Calculated properties

Within r2SCAN meta-GGA, BeB2S4 (Pc, no. 7) is found to have a volume per atom of 14.3 Å^3/atom.
GaVRu2 (P4/mmm, no. 123) was studied in r2SCAN meta-GGA, where its volume per atom equals 13.3 Å^3/atom.
Within r2SCAN+D4, LuSCl (Pbcn, no. 60) is found to have a volume per atom of 29.6 Å^3/atom.
Within r2SCAN meta-GGA, CdHg2PdLi4 (I4/mmm, no. 139) is found to have a volume per atom of 16.3 Å^3/atom.
As measured, SrIn2O4 (Pnma) has a volume of 13.10 Å³/atom (diffraction). Within HSE06 hybrid DFT, SrIn2O4 (Fd-3m) is found to have a volume per atom of 15.1 Å^3/atom.
Within r2SCAN meta-GGA, OsZnK2O6 (Fm-3m, no. 225) is found to have a volume per atom of 12.4 Å^3/atom.
Within r2SCAN+D4, SiNCl (Pmmn, no. 59) is found to have a volume per atom of 14.0 Å^3/atom.
Within r2SCAN meta-GGA, Cu2BrCl (R-3m) is found to have a volume per atom of 17.8 Å^3/atom.